Calculated properties

Formula & Space group & System & Functional & Remark & Result & experimental value \\
\hline
KNaPuCl$_6$ & Cm & biaxially strained by +3% in the (001) plane & DFT-PBEsol & - & largest spin moment on one atom 4.280 μB; energy relative to the unstrained cell 0.934 meV/atom; mean in-plane stress, positive in tension 0.256 GPa & - \\
chromium(III) nitride (CrN) & I4/mmm & - & hybrid DFT (HSE06) & - & largest spin moment on one atom 2.681 μB & CrN (phase not stated): ordered moment 2.36 μB (for Cr, 4.2 K, low-temperature distorted phase, neutron diffraction) \\
Ca$_2$MnBr$_6$ & R-3 & - & DFT (r2SCAN) & - & largest spin moment on one atom 4.516 μB & - \\
CdMnS$_2$ & Cm & - & hybrid DFT (HSE06) & - & largest spin moment on one atom 4.459 μB & - \\
BaV$_3$O$_8$ & C2/m & - & hybrid DFT (HSE06) & - & largest spin moment on one atom 0.936 μB & - \\
Ba$_2$UMnS$_6$ & Fm-3m & +1.5% strain along the [110] axis, no transverse cell relaxation & r²SCAN+SOC & - & largest spin moment on one atom 4.031 μB; largest orbital moment on one atom, in size 0.417 μB & - \\
VSnPtS6 & Cm & - & HSE06+D3(BJ) & - & largest spin moment on one atom 1.132 μB & - \\
NiPt$_4$Ag$_3$ & P3m1 & - & DFT (r2SCAN) & doubtful & largest spin moment on one atom 1.014 μB & - \\
double perovskite LiLa$_2$RuO$_6$ & - & biaxially strained by -1.2% in the (001) plane & DFT-PBEsol & - & largest spin moment on one atom 1.858 μB; median energy of the optical transitions 5.937 eV; energy relative to the unstrained cell 2.204 meV/atom; mean in-plane stress, positive in tension -2.216 GPa & unstrained LiLa2RuO6 (P21/c): ordered moment 2.2 μB (for Ru, give or take 0.2, by neutron diffraction) \\
Ag1 Br6 K2 Mn1 & C2/m, No. 12 & collinear AFM, moments changing sign from one (001) plane to the next & hybrid DFT (HSE06) & - & largest spin moment on one atom 4.200 μB & - \\
plutonium(III) chloride (PuCl$_3$) & - & 2D sheet & HSE12 & - & largest spin moment on one atom 4.968 μB & - \\
TlCrF$_6$ & R-3 & - & DFT (LDA) & - & largest spin moment on one atom 2.341 μB; magnetocrystalline anisotropy (positive for an easy axis) -0.007 meV/atom; magnetocrystalline anisotropy per volume (positive for an easy axis) -0.088 MJ/m³; orbital moment of the most magnetic element -0.045 μB & - \\
CsCrTe$_2$ & R3m & - & DFT-PBEsol & - & largest spin moment on one atom 3.077 μB; magnetocrystalline anisotropy (positive for an easy axis) 0.063 meV/atom; magnetocrystalline anisotropy per volume (positive for an easy axis) 0.326 MJ/m³; orbital moment of the most magnetic element 0.036 μB & - \\
GeTiSe3 & R-3 & - & HSE06+D3(BJ) & doubtful: a missing or small moment may come from starting with too little spin, or none & largest spin moment on one atom 0.006 μB & - \\
paramontroseite vanadium(IV) oxide & Pnma & -2% uniaxial deformation along [001] & hybrid DFT (HSE06) & - & largest spin moment on one atom 0.815 μB & - \\
Mg4MnCd3S4Te4 & Cm & +1.5% uniaxial strain along [010] & hybrid DFT (HSE06) & - & largest spin moment on one atom 4.504 μB & - \\